{"formula": "monoclinic SnSiO₄", "sg": "Pc", "case": "+1.5% (001) biaxial strain", "xc": "r²SCAN", "electron effective mass [electron masses]": 0.58}
{"formula": "monoclinic PdNi₃Ge₂Si₂", "sg": "Pm", "xc": "PBEsol", "formation energy [eV per atom]": -0.5}
{"formula": "half-Heusler ZrCoSb", "sg": "F-43m", "xc": "WC", "formation energy [eV per atom]": -0.8}
{"formula": "rhombohedral bismuth nickelate", "sg": "R3c", "xc": "vdW-DF-C09", "density of states within about 0.2 eV of the Fermi level [states/eV per atom]": 0.486}
{"formula": "orthorhombic Ce₄AuPdCu₂", "sg": "Pmmm", "xc": "PBE", "formation energy [eV per atom]": -0.3}
{"formula": "tetragonal SnSi₃", "sg": "P-4m2", "case": "+2.25% strain along [110], no Poisson relaxation", "xc": "revPBE", "energy relative to the unstrained cell [meV/atom]": 4.286, "uniaxial stress, positive in tension [GPa]": 2.494}
{"formula": "In₂SeS", "case": "ultrathin sheet, isotropic in-plane strain of -1.2%", "xc": "MS2", "remark": "doubtful", "electron affinity [eV]": 4.2}
{"formula": "cubic Mg₄Se₃S", "sg": "P-43m", "xc": "PBE+D3(BJ)+U", "volume [Å³ per atom]": 25}
{"formula": "tetragonal GeSb₂S₂Te₂", "sg": "I-4m2", "xc": "PET-OMat-S (machine-learned potential)", "remark": "without LO-TO splitting", "highest zone-center phonon [cm⁻¹]": 230}
{"formula": "rhombohedral GaAl₇P₈", "sg": "R3m", "xc": "PET-MAD-S 1.6+D3(BJ) (machine-learned potential)", "shear modulus (Hill average) [GPa]": 48.37, "Young's modulus (Hill average) [GPa]": 121.4, "elastic constant C11 [GPa]": 156.8, "elastic constant C12 [GPa]": 50.46, "elastic constant C13 [GPa]": 40.09, "elastic constant C33 [GPa]": 167.1}
{"formula": "gamma-silicon nitride", "xc": "MS2", "energy relative to the P63/m structure [meV/atom]": 117.6}
{"formula": "ZrGeO4", "sg": "I41/a", "case": "+1.5% uniaxial strain along [001]", "xc": "rigid-ion Morse (force field)", "volume [Å³ per atom]": 11, "expt.": "unstrained ZrGeO4 (I41/a): volume 10.41 Å³/atom (diffraction)"}
{"formula": "MgZn4O5", "sg": "C2/m", "case": "-1.5% biaxial strain in the (001) plane", "xc": "r²SCAN", "longest distance from Zn to its first shell of neighbours [Å]": 2.169, "strain normal to the (001) plane [%]": 1.500}
{"formula": "SnZrSe4", "sg": "I-4", "case": "+3% biaxial strain in the (001) plane, other dimensions held", "xc": "GLLB-SC", "calculated band gap [eV]": 2.0}
{"formula": "monoclinic NiCu", "sg": "C2/m", "case": "+2.4% strain applied along the [010] axis", "xc": "EAM (force field)", "energy relative to the unstrained cell [meV/atom]": 3.535, "uniaxial stress, positive in tension [GPa]": 3.869}
{"formula": "cubic iron diantimonide", "sg": "Pa-3", "xc": "PBEsol", "formation energy [eV per atom]": 0.1, "expt.": "FeSb2 (Pnnm): formation enthalpy -15.1 kJ/mol (298 K)"}
{"formula": "WIrO4", "sg": "Pmmm", "xc": "MACE-MPA-0 (machine-learned potential)", "remark": "doubtful: it relaxed to a cell whose proportions differ from the given one's by over 8%", "lowest optical phonon at the zone centre (negative if imaginary) [cm⁻¹]": 62.11}
{"formula": "pyrochlore bismuth stannate", "case": "at 4.5 GPa", "xc": "PBEsol", "lattice constant a [Å]": 10.54, "density [g/cm³]": 8.707, "mean distance to the nearest neighbour [Å]": 2.119, "shortest distance from O to its first shell of neighbours [Å]": 2.058, "longest distance from O to its first shell of neighbours [Å]": 2.282, "change in volume [%]": -2.497}
{"formula": "In2AlAs3", "sg": "P3m1", "case": "on the lattice of In2AlP3", "xc": "PBEsol", "remark": "doubtful", "mean electronic relative permittivity": 11.84, "long-wavelength refractive index (mean over directions)": 3.441}
{"formula": "cubic cesium antimonide", "sg": "Fm-3m", "case": "+1.2% strain applied along the [110] axis", "xc": "PBEsol", "remark": "without LO-TO splitting", "highest zone-center phonon [cm⁻¹]": 74}
{"formula": "trigonal In₃Al₅N₈", "sg": "P3m1", "case": "+4.5% strain along [0001], no Poisson relaxation", "xc": "PBE0@PBE", "calculated band gap [eV]": 1.8}
{"formula": "InGaAsSb", "sg": "Pmm2", "case": "+1.5% biaxial strain in the (001) plane, other dimensions held", "xc": "PBEsol", "energy relative to the unstrained cell [meV/atom]": 4.037, "mean in-plane stress, positive in tension [GPa]": 1.685}
{"formula": "orthorhombic TiSi₂O₆", "sg": "C222", "xc": "SevenNet-0 (machine-learned potential)", "remark": "without LO-TO splitting", "highest zone-center phonon [cm⁻¹]": 1129}
{"formula": "rhombohedral Cd₅S₃Se₂", "sg": "R3m", "case": "+2% (0001) biaxial strain", "xc": "HSEsol", "calculated band gap [eV]": 1.6}
{"formula": "monoclinic In₂GaAlN₄", "sg": "Cm", "xc": "PBE", "electron effective mass [electron masses]": 0.10}
{"formula": "tetragonal cobalt chloride", "sg": "I-42d", "xc": "PBE", "remark": "not the ground state", "elastic constant C44 [GPa]": 7.35, "largest spin moment on one atom [μB]": 2.464, "Poisson's ratio (Hill average)": 0.232, "longitudinal speed of sound in a polycrystal [km/s]": 2.296, "transverse speed of sound in a polycrystal [km/s]": 1.357, "elastic Debye temperature [K]": 147.7, "expt.": "CoCl2 (R-3m): ordered moment 3 μB (for Co, neutron diffraction)"}
{"formula": "monoclinic Sc₃In₂AlN₆", "sg": "C2/m", "xc": "GLLB-SC", "remark": "doubtful", "hole mass (harmonic mean over directions) [m_e]": 0.544}
{"formula": "monoclinic CaMnSSe", "sg": "Cm", "xc": "PET-OMat-S (machine-learned potential)", "formation energy [eV per atom]": -1.2}
{"formula": "β-V2N", "sg": "P-31m", "xc": "PBEsol", "density of states within about 0.2 eV of the Fermi level [states/eV per atom]": 0.538}
{"formula": "trigonal ScInGa₂O₆", "sg": "P-3m1", "xc": "PBE", "elastic constant C33 [GPa]": 251.0, "elastic constant C44 [GPa]": 93.93, "Poisson's ratio (Hill average)": 0.307, "longitudinal speed of sound in a polycrystal [km/s]": 7.025, "transverse speed of sound in a polycrystal [km/s]": 3.708, "elastic Debye temperature [K]": 542.5}
{"formula": "monoclinic SnGe₆Si", "sg": "Cm", "case": "+3% (001) biaxial strain", "xc": "LDA", "density of states within about 0.2 eV of the Fermi level [states/eV per atom]": 0.069, "energy relative to the unstrained cell [meV/atom]": 16.50, "mean in-plane stress, positive in tension [GPa]": 3.561}
{"formula": "MnFe2Pt4Ni5", "sg": "Pmmm", "case": "+2% uniaxial strain along [100], other dimensions held", "xc": "PBEsol", "mean distance to the nearest neighbour [Å]": 2.573, "shortest distance from Mn to its first shell of neighbours [Å]": 2.604, "longest distance from Mn to its first shell of neighbours [Å]": 2.622}